{"formula": "silver bismuth chloride (AgBiCl4)", "case": "two-dimensional structure, ε_xx = +4%, other strain components zero, x ∥ shortest lattice vector", "xc": "HSE06@PBE", "valence band maximum below the vacuum level [eV]": 7.46}
{"formula": "Au4InAg intermetallic", "sg": "R3", "case": "(0001) plane strained biaxially by +2%", "xc": "SevenNet-l3i5 (machine-learned potential)", "volume per atom [A^3/atom]": 18.9}
{"formula": "strontium lead titanium oxide (SrPbTi2O6)", "sg": "P4/mmm", "xc": "HSE06", "theoretical direct band gap [eV]": 3.394}
{"formula": "Fe2Sr2OS2F2", "sg": "I4/mmm", "case": "FM spin arrangement", "xc": "LAK", "remark": "doubtful: it includes the strain energy of another functional's geometry", "enthalpy of formation [eV/atom]": -2.45}
{"formula": "NiAs-type CoS", "case": "cell parameters taken from CrS", "xc": "PBEsol", "density of electronic states g(E) within roughly 0.2 eV on either side of the Fermi level [states/eV per atom]": 0.919, "⟨v_F⟩ [10⁵ m/s]": 2.352}
{"formula": "manganese gallium copper nitride (Mn6GaCuN2)", "sg": "Fm-3m", "xc": "PET-OMat-S (machine-learned potential)", "VRH shear modulus G [GPa]": 62.15, "Young's modulus (Voigt–Reuss–Hill average) [GPa]": 161.0, "elastic modulus C11 [GPa]": 229.9, "elastic modulus C12 [GPa]": 81.81, "elastic modulus C44 [GPa]": 55.28}
{"formula": "GeSi4C5", "sg": "P3m1", "xc": "PET-MAD-S 1.6 (machine-learned potential)", "frequency of the lowest Γ-point optical mode (negative values denote imaginary frequencies) [cm-1]": 133.7}
{"formula": "Pt2AgCu3 intermetallic", "sg": "Pm", "xc": "RPBE", "theoretical band gap [eV]": 0.00}
{"formula": "beta-V2Zn2O7", "sg": "C2/m", "xc": "PBEsol", "theoretical band gap [eV]": 1.94}
{"formula": "magnesium tin oxide (MgSn2O5)", "sg": "Cmcm", "xc": "SevenNet-0 (machine-learned potential)", "volume per atom [A^3/atom]": 13.5}
{"formula": "tantalum tungsten sulfide (Ta3WS8)", "sg": "Imm2", "case": "(010) plane strained biaxially by +2.4%", "xc": "LDA", "remark": "doubtful", "density of electronic states g(E) within roughly 0.4 eV on either side of the Fermi level [states/eV per atom]": 0.521}
{"formula": "ordered In0.5Ga0.5", "sg": "Pm-3m", "xc": "PBEsol", "remark": "doubtful", "⟨v_F⟩ [10⁵ m/s]": 14.41}
{"formula": "magnesium cadmium zinc sulfide (Mg2CdZnS4)", "sg": "P4/mmm", "xc": "SevenNet-l3i5 (machine-learned potential)", "bulk modulus B_0 [GPa]": 75}
{"formula": "vacancy-ordered double perovskite Rb2TeCl6", "case": "(001) plane strained biaxially by -3.6%", "xc": "AM05", "orientationally averaged effective hole mass (harmonic average) [mₑ]": 1.659, "strain energy per atom [meV atom⁻¹]": 4.798, "avg. in-plane stress (+ = tension) [GPa]": -0.750}
{"formula": "cobalt platinum silicide (CoPt6Si)", "sg": "P4/mmm", "xc": "LDA", "theoretical band gap [eV]": 0.00}
{"formula": "MoVS2Se2", "sg": "P3m1", "xc": "PBE", "net spin moment [μ_B/atom]": 0.13}
{"formula": "In3Sb2As", "sg": "P3m1", "xc": "PBE+D3(BJ)", "theoretical band gap [eV]": 0.00}
{"formula": "lanthanum yttrium aluminum oxide (La2YAl3O9)", "sg": "P-3m1", "case": "under uniaxial strain of +0.8% in the [11-20] direction", "xc": "r2SCAN+D3(BJ)-ATM", "volume per atom [A^3/atom]": 10.6}
{"formula": "indium gallium oxide (InGaO3)", "sg": "R-3", "xc": "r²SCAN", "volume per atom [A^3/atom]": 11.2, "measured": "InGaO3 (P63/mmc): volume 11.42 Å³/atom (diffraction)"}
{"formula": "CdGePSb", "sg": "R3m", "xc": "RPBE", "density of electronic states g(E) within roughly 0.2 eV on either side of the Fermi level [states/eV per atom]": 0.519, "⟨v_F⟩ [10⁵ m/s]": 3.762}
{"formula": "BiSbTe3", "case": "two-dimensional structure", "xc": "PET-OMat-S (machine-learned potential)", "frequency of the lowest Γ-point optical mode (negative values denote imaginary frequencies) [cm-1]": 38.50}
{"formula": "SnCdPAs", "sg": "R3m", "case": "under uniaxial strain of -1.6% in the [0001] direction", "xc": "PBEsol", "mean ε_trans [%]": 0.442}
{"formula": "copper cadmium zinc oxide (Cu2CdZnO4)", "sg": "Cm", "xc": "PBEsol", "density of electronic states g(E) within roughly 0.2 eV on either side of the Fermi level [states/eV per atom]": 0.773, "spin polarization near E_F [%]": -20.97, "largest single-site spin moment (m_max) [μB]": 0.240}
{"formula": "anti-CdCl2-type Cs2O", "sg": "R-3m", "xc": "PBEsol", "cell parameter a [Å]": 4.125, "c lattice constant [Å]": 20.65, "density ρ [g/cc]": 4.613, "average nearest-neighbor distance ⟨d_NN⟩ [Å]": 2.821, "d_min(O–first shell) [Å]": 2.821, "distance from oxygen to the furthest atom in its first coordination sphere [Å]": 2.821, "measured": "a = 4.256, c = 18.99 Å (anti-CdCl2 type, single crystal, single-crystal X-ray diffraction), density 4.65 g/cm³ (hexagonal, 298 K)"}
{"formula": "PtGeSi", "sg": "I-4m2", "xc": "MACE-MPA-0 (machine-learned potential)", "frequency of the lowest Γ-point optical mode (negative values denote imaginary frequencies) [cm-1]": 86.16}
{"formula": "niobium cobalt silicide (NbCoSi2)", "sg": "Pmmm", "case": "cell parameters taken from HfCoSi2", "xc": "PBE", "net spin moment [μ_B/atom]": 0.00}
{"formula": "GeSi3O8", "sg": "Cmmm", "xc": "HSE06@PBE", "theoretical band gap [eV]": 5.93}
{"formula": "zirconium telluride (ZrTe2)", "sg": "P-3m1", "case": "(0001) plane strained biaxially by +3%", "xc": "PBE+D3(BJ)", "out-of-plane strain ε_⊥ for the (0001) orientation [%]": -1.409}
{"formula": "CuAu-ordered GaInSb2", "sg": "P-4m2", "xc": "r²SCAN", "theoretical band gap [eV]": 0.00, "measured": "Ga0.5In0.5Sb (alloy, F-43m): band gap 0.34 eV"}
{"formula": "NiAl2 intermetallic", "sg": "I4/mmm", "case": "sheared by +4.5% between the [001] and [100] axes", "xc": "PW91", "frequency of the lowest Γ-point optical mode (negative values denote imaginary frequencies) [cm-1]": 183.7}
{"formula": "magnesium vanadium oxide (MgV2O6)", "sg": "C2/m", "case": "uniaxial ε_[100] = +1.6%, ε_⊥ = 0", "xc": "PBEsol", "average nearest-neighbor distance ⟨d_NN⟩ [Å]": 1.738, "d_min(Mg–first shell) [Å]": 2.041, "distance from magnesium to the furthest atom in its first coordination sphere [Å]": 2.185}
{"formula": "ordered AlP0.25As0.75", "sg": "R3m", "case": "(0001) plane strained biaxially by +3%", "xc": "PBEsol", "volume per atom [A^3/atom]": 23.3}